Calculated properties

Formula & Space group & Case & Method & Remark & Result & experimental value \\
\hline
GaSe (gallium selenide) & - & atomically thin sheet & r²SCAN & without LO-TO splitting & highest zone-center phonon 308 cm⁻¹ & - \\
cubic zirconium nitride & - & - & GGA-PBEsol & - & volume 12 Å³ per atom & volume = 11.99 Å³/atom (diffraction) \\
CuInSe2 (copper indium diselenide) & P-4m2 & +3% uniaxial strain along [001] & GGA-PBE & - & calculated band gap 0.0 eV & unstrained CuInSe2 (I-42d): band gap = 1.0 eV \\
MoSeTe & P-6m2 & +2.25% biaxial strain in the (0001) plane & rev-vdW-DF2 & doubtful: the gap is so narrow that the bands may be inverted & hole mass (harmonic mean over directions) 0.805 m_e & - \\
2H-MoTe2 & P63/mmc & -1.5% biaxial strain in the (0001) plane & rev-vdW-DF2 & - & hole mass (harmonic mean over directions) 0.755 m_e; energy relative to the unstrained cell 5.700 meV/atom; mean in-plane stress, positive in tension -2.384 GPa & - \\
anatase titanium dioxide & I4_1/amd & +2% uniaxial strain along [110] & GGA-PBEsol & - & volume 11 Å³ per atom & unstrained TiO2 (I41/amd): volume = 11.37 Å³/atom (298 K, diffraction) \\
ZnAuAlO4 & R3m & at 4 GPa & LDA & - & density of states within about 0.2 eV of the Fermi level 0.322 states/eV per atom & - \\
PtPd2Ni5Si8 & Pm & - & GGA-PBEsol & - & density of states within about 0.4 eV of the Fermi level 0.276 states/eV per atom & - \\
ScTl2GaSe4 & P2/m & - & GGA-PBEsol & - & lattice constant a 6.786 Å; lattice constant b 3.836 Å; lattice constant c 7.569 Å; density 7.075 g/cm³; mean distance to the nearest neighbour 2.791 Å; β of the conventional cell 90.69 ° & - \\
Li3PO4 & Pnma & -3% biaxial strain in the (001) plane & GGA-PBEsol & - & calculated band gap 6.0 eV & unstrained Li3PO4 (Pnma): optical gap = 8.16 eV (single crystal, 293 K, optical absorption edge at K = 100 cm-1) \\
10H-silicon carbide & P3m1 & - & MEAM (force field) & - & volume 10 Å³ per atom & volume = 10.34 Å³/atom (diffraction) \\
Ba2AlTaO6 (barium aluminum tantalate) & Fm-3m & - & GGA-PBEsol & - & lowest optical phonon at the zone centre (negative if imaginary) 136.4 cm⁻¹ & - \\
HfTiMoN3 & I4mm & - & GGA-PBE & doubtful: the k-mesh, or the interpolation on it, may be too coarse & density of states within about 0.2 eV of the Fermi level 0.401 states/eV per atom & - \\
LaH2F & P6/mmm & -1% uniaxial strain along [11-20] & GGA-PBEsol & - & lattice constant a 4.142 Å; lattice constant c 4.615 Å; density 3.898 g/cm³; mean distance to the nearest neighbour 2.338 Å; shortest distance from F to its first shell of neighbours 2.308 Å; longest distance from F to its first shell of neighbours 2.308 Å & - \\
cubic perovskite barium titanate & - & - & GGA-PBEsol & doubtful & hole mass (harmonic mean over directions) 1.117 m_e & - \\
KB2C6 & Amm2 & - & GGA-PBE & - & volume 14 Å³ per atom & - \\
Ge2Si & I4/mmm & - & GGA-PBE & - & volume 19 Å³ per atom & - \\
BaPbTi2O6 & Pmm2 & - & PBEsol0 & - & calculated band gap 3.9 eV & - \\
Co3AgCuIn & P3m1 & - & GGA-PBE & doubtful: it includes the strain energy of another functional's geometry & formation energy 0.4 eV per atom & - \\
Sn2Si2CGe3 & R3m & at 2 GPa & r²SCAN & - & lattice constant a 3.908 Å; lattice constant c 38.97 Å; density 5.060 g/cm³; mean distance to the nearest neighbour 2.353 Å; shortest distance from Sn to its first shell of neighbours 2.190 Å; longest distance from Sn to its first shell of neighbours 2.569 Å & - \\
WNi2RuSi4 & Pm & at 6 GPa & GGA-PBEsol & - & volume 13 Å³ per atom & - \\
Li2SO3 & Cc & - & LDA & - & calculated band gap 4.7 eV & - \\
TiCrC2 & R-3m & - & GGA-PBE & doubtful & density of states within about 0.2 eV of the Fermi level 0.505 states/eV per atom; mean Fermi velocity 2.762 10⁵ m/s & - \\
In6PAs5 & Cm & -4.5% biaxial strain in the (100) plane & r²SCAN & - & longest distance from As to its first shell of neighbours 2.616 Å; strain normal to the (100) plane 4.756 % & - \\
SmLaSb2Te2 & P4mm & - & MACE-MPA-0 (machine-learned potential) & - & volume 31 Å³ per atom & - \\
Sr2SnFeO6 & Fm-3m & - & SevenNet-l3i5 (machine-learned potential) & - & volume 13 Å³ per atom & - \\
Al6P3As2Sb & C2 & +2.4% shear strain between [010] and [001] & HSE06@PBE & - & calculated smallest direct gap 1.717 eV & - \\
NiS (nickel(II) sulfide) & Fm-3m & +1% biaxial strain in the (001) plane, other dimensions held & BLYP & - & density of states at the Fermi level 0.805 states/eV per atom; mean Fermi velocity 6.029 10⁵ m/s; energy relative to the unstrained cell 2.037 meV/atom; mean in-plane stress, positive in tension 2.419 GPa & - \\
Al3P2As & Pmn2_1 & - & GGA-PBEsol & doubtful: it includes the strain energy of another functional's geometry & formation energy -0.5 eV per atom & - \\
NaLaSn2O6 & P4/mmm & - & r²SCAN & - & calculated smallest direct gap 3.065 eV & - \\
Nb3Pt2Al7 & Fmmm & on the lattice of Nb3Ni2Al7 & r2SCAN+rVV10 & - & density of states within about 0.4 eV of the Fermi level 0.638 states/eV per atom & - \\
anti-K2NiF4-type Sr4Sb2O & - & - & GGA-PBE & - & volume 31 Å³ per atom & - \\